Computed values

formula, symmetry, case, method, result, measured
Pt2Si, P63/mmc, at 20 GPa, PET-OMAD-S (machine-learned potential), volume 13.3 Å^3/atom, Pt2Si (I4/mmm) at ambient pressure: volume = 15.49 Å³/atom (diffraction)
Mo3Mn3Sn2, Pm, -, MACE-MPA-0 (machine-learned potential), bulk modulus B0 113 GPa, -